Simulation summary

Q: What does MACE-MPA-0 (machine-learned potential) give for MgHfZnGa (Pmmm) (+1.5% biaxial strain in the (010) plane)?
A: The volume is 18.0 Å³ per atom.

Task: estimate the PET-OMat-S+D3(BJ) (machine-learned potential) result for Zn$_{3}$MgS$_{3}$Se (R3m, No. 160).
Answer: volume 20.9 Å³ per atom

Task: estimate the DFT (LDA) result for YCa$_{2}$Se$_{3}$ (C2/m, No. 12).
Answer: volume 23.5 Å³ per atom

Task: estimate the DFT-r2SCAN result for SnRbCsBrCl$_{3}$I$_{2}$ (C2, No. 5).
Answer: volume 37.0 Å³ per atom

Task: estimate the PET-OMat-S (machine-learned potential) result for AuGaTeSe (I212121).
Answer: volume 28.4 Å³ per atom

Q: What does DFT-r2SCAN give for L10 PtCo (-2.4% [110] uniaxial strain)?
A: The volume is 13.4 Å³ per atom.
When unstrained PtCo (P4/mmm) is measured, the volume is 13.34 Å³/atom (diffraction).

Task: estimate the r²SCAN+rVV10 result for Sn$_{2}$VS$_{2}$Se$_{4}$ (P3m1, No. 156).
Answer: volume 23.5 Å³ per atom

Q: What does SevenNet-0 (machine-learned potential) give for PbSnAg$_{2}$Br$_{6}$ (Cm, No. 8) ((001) in-plane biaxial strain of +1%)?
A: The volume is 38.8 Å³ per atom.